First-principles data

- CdS3TeZn3 (space group #156): PET-OMAD-S+D3(BJ) (machine-learned potential) C44 17.92 GPa, Poisson's ratio (Voigt–Reuss–Hill average) 0.353, speed of sound (longitudinal, polycrystalline) 4.305 km/s, polycrystalline shear wave velocity 2.051 km/s, θD from the mean sound velocity 246.5 K
- CdF6Rb2Zn (space group #225): r²SCAN electron band mass 0.45 m0
- HgSe2TeZn2 (space group #8), [100]–[010] shear strain: +1.5%: Stillinger-Weber (force field) strain energy per atom 0.474 meV atom⁻¹, shear stress 0.351 GPa
- alpha2-trititanium aluminide: TPSS V/N 16.3 A^3/atom [expt.: volume = 16.72 Å³/atom (300 K, diffraction)]
- BeCdTe4Zn2 (space group #111): r²SCAN crystal density 5.544 g/cm3, mean nearest-neighbor separation 2.574 angstrom, a-axis length 6.136 angstrom, unit cell dimension c 6.067 angstrom, ⟨dNN⟩ (Cd site, 4-fold coordination) 2.786 angstrom
- Zn4SSe2Te (space group I-42m): r2SCAN+rVV10+SOC formation enthalpy -0.78 eV per atom
- Ir3PtGa4 (space group P4/mmm): PET-OMat-S (machine-learned potential) lowest q = 0 optical phonon frequency ν_opt (minus sign if imaginary) 14.76 cm-1
- thortveitite-type indium disilicate, -2.4% strain applied along the [010] axis: r2SCANh computed minimum vertical band gap 4.655 eV
- BiS3Si (space group #162): HSE06+D3 computed minimum vertical band gap 1.961 eV
- Sb4Al4P3As5 (space group Cm): r2SCAN+D3(BJ)-ATM V/N 26.1 A^3/atom
- Hf3TiCN3 (space group Pm-3m): PBEsol density of states N(E) averaged over approximately EF ± 0.2 eV 0.354 states/eV per atom, Hill shear modulus 184.6 GPa, polycrystalline Young's modulus (Hill) 452.1 GPa, C11 580.9 GPa, C12 120.1 GPa, C44 159.1 GPa
- AuIr2 (space group #139), in the Ir2Pt lattice: optB88-vdW computed E_gap 0.00 eV